Calculated properties

| compound | symmetry | system | functional | result | measured |
|---|---|---|---|---|---|
| monoclinic Sr3Si2As4 | C2/c, No. 15 | - | LAK | hole mass (harmonic mean over directions) 0.442 m_e | - |
| orthorhombic ZrGe3O8 | C222, No. 21 | - | HSEsol | calculated band gap 3.95 eV | - |
| cubic YF3 (yttrium fluoride) | Pm-3m, No. 221 | - | vdW-DF2 | lowest optical phonon at the zone centre (negative if imaginary) 109.8 cm⁻¹ | - |
| rutile (titanium dioxide) | - | under biaxial strain of +1% in the (001) plane | DFT-r2SCAN | volume 10.5 Å³ per atom | unstrained TiO2 (P42/mnm): volume 10.41 Å³/atom (diffraction) |